- triclinic Ga$_3$Al$_3$AsSb$_5$ (P1), antimony-site tellurium (Te$_{\mathrm{Sb}}$) (site 3 of 5), 1 of 10 replaced: RPBE+D3 (remark: doubtful: it includes the strain energy of another functional's geometry) ΔE$_{sub}$ 0.0 eV
- MgZn5S6 (P31m): DFT-PBE (remark: doubtful: it includes the strain energy of another functional's geometry) excess enthalpy over a mechanical mixture of P63mc ZnS and P63mc MgS 3.828 meV/atom
- TiO$_2$-B(001) slab, 12.7 Å slab: DFT-PBEsol (remark: doubtful: the k-points may have missed a band edge, or a crossing of bands) ionization potential (IP) 7.0 eV [experimental value: TiO2 (P42/mnm): ionisation energy = 7.36 eV (single crystal, (001) face, photoelectron spectroscopy)]
- triclinic MgMn$_4$O$_6$ (P-1): DFT (LDA) maximum local spin moment 4.505 Bohr magnetons
- monoclinic Al$_6$As$_2$PSb$_3$ (Cm): DFT-PBEsol (remark: doubtful: it includes the strain energy of another functional's geometry) enthalpy of formation -0.2 eV per atom
- hexagonal Na$_3$Sb(0001) slab (P6$_3$/mmc), 4.8 Å slab: DFT-r2SCAN electron affinity (EA) 1.8 eV [experimental value: Na3Sb (P63/mmc): electron affinity = 2.1 eV]
- tetragonal FePt$_2$Ni (P4/mmm), iron-site copper (Cu$_{\mathrm{Fe}}$), 25% Cu doping: PW91 mean density of states in a window of roughly ±0.4 eV centred on E$_F$ 0.858 states/eV per atom, spin polarization near the Fermi level -33.52 %, total magnetization of the cell 15.19 Bohr magnetons, maximum local spin moment 3.177 Bohr magnetons
- Pb3HgSeTe3 (Amm2): DFT-PBEsol modulus of rigidity (Hill average) 17.11 GPa, Young's modulus E in the Hill approximation 43.34 GPa, Poisson's ratio ν$_H$ in the Hill approximation 0.266, longitudinal sound velocity v$_l$ (polycrystalline) 2.533 km s⁻¹, transverse sound velocity v$_t$ of the polycrystalline aggregate 1.429 km s⁻¹, Θ$_D$ (elastic) 149.4 K
- FeCoNi (Imm2), (010) surface, 7.0 Å film: DFT-PBEsol mean distance to the closest neighbouring atom 2.429 Å, separation of the film's two opposite outermost atomic planes 5.229 Å, minimum atomic pair distance r$_{min}$ 2.414 Å
- monoclinic In$_3$GaN$_4$ (Pm): DFT-PBE cell volume per atom 15 Å3/atom
- rhombohedral MgCdS$_2$ (R-3m): HSE06@PBE calculated min. direct gap 2.572 eV
- In2Ga2S3Se (P3m1), neutral S interstitial, 32-atom cell, from the pure elements: PBEsol+D3(BJ) (remark: doubtful: it includes the strain energy of another functional's geometry) E$_f$ 0.9 eV
- rhombohedral PbBi$_2$Se$_4$ (R-3m), sheet, 2 ML: rev-vdW-DF2 hole conductivity effective mass (directional harmonic mean) 1.317 m0
- rhombohedral Sn$_2$CGe (R3m): DFT (LDA) (remark: doubtful) average band velocity magnitude at E$_F$ 4.585 10⁵ m/s
- trigonal K$_3$AgSe$_2$O$_8$ (P-3m1): DFT-PBE cell volume per atom 17 Å3/atom
- rhombohedral BiSbSeTe$_2$ (R3m), sheet, 2 ML: PBE+D3(BJ) mean distance to the closest neighbouring atom 2.976 Å, thickness between the outermost atoms 17.19 Å, average spacing between adjacent layers 9.845 Å
- delafossite ScCuO$_2$ (R-3m), neutral vacancy on the copper sublattice (V$_{\mathrm{Cu}}$), 28-atom supercell: DFT-PBEsol mean radial displacement of the defect's first coordination shell (positive outward) 0.031 Å, maximum host-atom displacement Δr$_{max}$ 0.145 Å
- wurtzite BP (P63mc), (10-10) surface, 5.5 Å film: HSE06@PBE ionization potential (IP) 5.9 eV
- orthorhombic LiSi$_2$N$_3$(110) slab (Cmc2$_1$), 13.8 Å slab: PBE0@PBE electron affinity (EA) 1.0 eV
- Pt4GeSi (C2/m), Sb substituting for Si, 1 in 4: PW91 (remark: doubtful: it includes the strain energy of another functional's geometry) ΔE$_{sub}$ 2.0 eV
- AuGaAl (I-4m2), Si substituting for Ga, under +4.5% of biaxial strain in the (001) plane, 1 in 8: DFT-PBEsol unit cell dimension a 4.450 Å, c-axis lattice parameter 5.653 Å, ⟨d$_{NN}$⟩ (dopant site, 10-fold coordination) 2.869 Å, relative change in volume per atom -0.637 %
- ZnRh2O4 (Fd-3m), neutral O vacancy, 56-atom cell, from the pure elements: RPBE (remark: doubtful: it includes the strain energy of another functional's geometry) E$_f$ 2.3 eV
- trigonal In$_3$Ga$_3$As$_5$Sb (P3m1): DFT-r2SCAN unit cell dimension a 4.215 Å, c-axis lattice parameter 20.80 Å
- monoclinic GaTe, sheet, 2 ML: PBE+D3(BJ) mean distance to the closest neighbouring atom 2.560 Å, thickness between the outermost atoms 12.84 Å, average spacing between adjacent layers 7.354 Å
- hexagonal MoSSe (P-6m2), neutral molybdenum antisite on the selenium site (Mo$_{\mathrm{Se}}$), 24-atom supercell: rev-vdW-DF2 calculated E$_{LUMO}$ − E$_{HOMO}$ 0.000 eV
- InGa3O6 (R3): DFT-PBE one-third of the trace of the high-frequency dielectric tensor 4.713, directionally averaged long-wavelength refractive index 2.171
- Ga4AsP3 (P-43m): GW (G0W0 from PBEsol) calculated bandgap energy 1.8 eV [experimental value: GaP0.75As0.25 (alloy, F-43m): band gap = 2.12 eV (300 K, indirect, single-crystal epitaxial film, optical measurement)]
- tetragonal TiHfCN (I-4m2), titanium-site vanadium, 1 of 8 replaced: DFT-r2SCAN ΔE$_{sub}$ 1.6 eV
- InGaAsSb (P3m1), Sn substituting for Sb, under +0.5% of biaxial strain in the (0001) plane (on the ordered crystal's own axes), 11.1% Sn: PBE+D3(BJ) mean density of states in a window of roughly ±0.4 eV centred on E$_F$ 0.163 states/eV per atom
- hexagonal KHgAs (P6$_3$/mmc), neutral vacancy on the potassium sublattice (V$_{\mathrm{K}}$), 24-site supercell, all Δμ = 0 relative to the elemental phases: PBE+D3 (remark: doubtful: it includes the strain energy of another functional's geometry) E$_f$ 2.4 eV
- W3S4Se2 (P3m1), neutral Se-on-S antisite (site 4 of 4), 36-atom cell: PBE0@PBE calculated widest band gap in the vicinity of the Fermi level 1.885 eV, calculated E$_{LUMO}$ − E$_{HOMO}$ 1.885 eV
- TaNbW$_2$S$_8$, sheet: WC electron work function 5.9 eV